PBE run on P (Pm-3m) finished: atomic volume = 14.6 Å³ per atom; vs measured: P (Cmce): volume 19.03 Å³/atom (293 K, diffraction)
r2SCAN+rVV10 run on beta-NaVO3 finished: atomic volume = 13.2 Å³ per atom; vs measured: volume 13.85 Å³/atom (diffraction)
r2SCAN run on AlVO4 (P21/c) finished: atomic volume = 16.4 Å³ per atom
r2SCAN run on Sc-Zr-Co compound ScZr3Co4 (No. 229) finished: atomic volume = 16.3 Å³ per atom
r2SCAN+rVV10 run on Rh2SbTe2 (R3m) finished: atomic volume = 22.8 Å³ per atom
r2SCAN run on Li2LaSb2 (P-3m1), no spin finished: atomic volume = 28.1 Å³ per atom
r2SCAN+rVV10 run on ytterbium lutetium copper selenide (Yb2LuCuSe4) (No. 36) finished: atomic volume = 22.7 Å³ per atom
r2SCAN run on Li-Ir compound Li7Ir2 (No. 164) finished: atomic volume = 13.3 Å³ per atom
r2SCAN run on Li2TlCuF6 (R-3) finished: atomic volume = 14.0 Å³ per atom
PBE run on potassium ruthenium oxide (KRuO3) (No. 63) finished: atomic volume = 13.8 Å³ per atom
r2SCAN run on copper beryllium aluminum selenide (CuBe2AlSe4) (No. 7) finished: atomic volume = 19.3 Å³ per atom
HSE06 run on lithium yttrium zirconium oxide (LiYZr7O16) (No. 216) finished: atomic volume = 10.9 Å³ per atom
PBE run on lanthanum rhodium germanide (LaRhGe) (No. 129) finished: atomic volume = 21.9 Å³ per atom
PBE run on Fe-Co-Pt compound FeCoPt (No. 107) finished: atomic volume = 13.0 Å³ per atom
r2SCAN+D4 run on aluminum niobium bromide (AlNbBr8) (No. 63) finished: atomic volume = 32.7 Å³ per atom
r2SCAN+U run on potassium manganese iron fluoride (K2MnFeF6) (No. 71) finished: atomic volume = 14.3 Å³ per atom
r2SCAN run on Li2PtO2 (Immm) finished: atomic volume = 10.4 Å³ per atom
r2SCAN0 run on potassium actinium bromide (K3AcBr6) (No. 12) finished: atomic volume = 41.3 Å³ per atom
r2SCAN run on YNi5Ge2Si (No. 63) finished: atomic volume = 14.0 Å³ per atom
PBE run on Ti-Hg-Ga compound Ti5Hg3Ga (No. 193) finished: atomic volume = 18.2 Å³ per atom
r2SCAN run on OsI2F4 (No. 12) finished: atomic volume = 22.6 Å³ per atom
PBE run on Yb-Ga compound YbGa2 (No. 194) finished: atomic volume = 20.7 Å³ per atom; vs measured: volume 20.60 Å³/atom (293 K, diffraction)
r2SCAN run on zirconium manganese silicide (ZrMnSi2) (No. 71) finished: atomic volume = 14.8 Å³ per atom; vs measured: volume 14.72 Å³/atom (diffraction)
r2SCAN run on sodium manganese vanadium oxide (NaMnVO4) (No. 63) finished: atomic volume = 12.3 Å³ per atom; vs measured: NaMnVO4 (Pnma): volume 12.49 Å³/atom (293 K, diffraction)